| Crystal | Space group | Theory | Remark | Result | experiment |
|---|---|---|---|---|---|
| Sb2Te3 | R-3m | PET-OMAD-S+D3(BJ) (machine-learned potential) | - | volume 29.6 Å³ per atom | volume 31.24 Å³/atom (diffraction) |
| rhombohedral NaInF4 | R-3m | PET-MAD-S 1.6 (machine-learned potential) | - | elastic modulus C44 35.57 GPa; ν_VRH 0.318; polycrystalline longitudinal elastic wave velocity v_l 4.798 km/s; transverse sound velocity v_t of the polycrystalline aggregate 2.477 km/s; θ_D from elastic constants 354.0 K | - |
| hexagonal WMoP2Br2 | P-6m2 | rev-vdW-DF2 | - | length of lattice vector a 3.225 Å; c lattice constant 12.41 Å; ρ_calc 7.449 g cm⁻³; average nearest-neighbor distance ⟨d_NN⟩ 2.551 Å | - |
| trigonal SbBP2 | P3m1 | vdW-DF-C09 | without LO-TO splitting | highest phonon wavenumber at q = 0 (without LO–TO splitting) 794 cm-1 | - |